| Crystal | Symmetry | Case | Method | Remark | Result | expt. |
|---|---|---|---|---|---|---|
| SnGe3Te4 | Cm | - | PBEsol | doubtful: the gap is so narrow that the bands may be inverted | hole effective mass mh* harmonically averaged over directions 0.060 m₀ | - |
| anatase TiO2 | I41/amd | +3% shear strain between [100] and [001] | rigid-ion Morse (force field) | without LO-TO splitting | highest Γ-point phonon frequency 778 1/cm | unstrained TiO2 (anatase, I41/amd): highest zone-centre phonon 639 cm⁻¹ (powder, Raman) |
| zinc-blende ZnS | F-43m | +3% biaxial strain in the (001) plane | PBE | - | E(ε) − E(0) 8.000 meV/atom; average in-plane stress (σxx + σyy)/2 (tensile > 0) 2.385 GPa | - |
| In2GaP3 | Imm2 | +0.75% uniaxial strain parallel to [100] | GW (G₀W₀@PBEsol) | - | calculated E_gap 1.67 eV | - |